[DFT (PBE)] SrAl2ZrO6 (R32): computed smallest direct gap = 3.518 eV
[GW (G0W0 from PBE)] Rb2ClBr (P4/mmm), -1.5% biaxial strain in the (001) plane: computed smallest direct gap = 6.586 eV
[HSE06 hybrid DFT] MgF2 (Pa-3), at 5 GPa: computed smallest direct gap = 9.669 eV [experiment: MgF2 (P42/mnm) at ambient pressure: band gap = 12.0 eV]
[DFT-LDA] CLi4O6Sn (C2, monoclinic), under 16 GPa: computed smallest direct gap = 3.820 eV
[HSE06@PBE] AlGa3In2P6 (P3m1, trigonal): computed smallest direct gap = 1.536 eV
[HSE06 hybrid DFT] Sc2SeTe2, sheet, -1.2% uniaxial strain in its plane, at right angles to a shortest lattice vector: computed smallest direct gap = 1.871 eV
[PBE+D3(BJ)] AsBGaN (P-6m2, hexagonal), in the unit cell of GaBNP: computed smallest direct gap = 0.547 eV
[HSE06@PBE] Sr2BiTaO6 (Pmm2), on the lattice of Ba2BiTaO6: computed smallest direct gap = 3.221 eV
[WC] orthorhombic perovskite barium titanate, under 5 GPa: computed smallest direct gap = 2.104 eV [experiment: BaTiO3 (tetragonal, P4mm) at ambient pressure: smallest direct gap = 3.05 eV (single crystal, 298 K, from k^2 extrapolation, optical absorption edge)]
[GW (G0W0 from PBE)] 1T-HfS2 (P-3m1), -1% biaxial strain in the (0001) plane: computed smallest direct gap = 2.803 eV
[HSE06@PBE] CsRbSn2I6 (P4/mmm): computed smallest direct gap = 0.420 eV [experiment: Cs0.5Rb0.5SnI3 (alloy, Pnma): band gap = 1.5 eV (film, photoluminescence peak)]
[HSE06+D3(BJ)] CuInSn2P4 (I-4): computed smallest direct gap = 1.058 eV
[HSE06 hybrid DFT] BiSbSc2Se4Te2, two-dimensional crystal, -1% in-plane biaxial strain: computed smallest direct gap = 1.908 eV
[HSE06@PBE] ordered BiSbS0.5Te2.5 (Pm, monoclinic): computed smallest direct gap = 0.642 eV
[HSE06@PBE] AlOCl (aluminum oxychloride) (Pmmn, orthorhombic): computed smallest direct gap = 7.451 eV
[HSE06@PBE] h-BN (P63/mmc), +1.5% uniaxial strain along [0001], other dimensions held: computed smallest direct gap = 4.906 eV [experiment: BN (hexagonal (layered), P63/mmc): smallest direct gap = 6.42 eV (film, 300 K, photocurrent excitation spectroscopy)]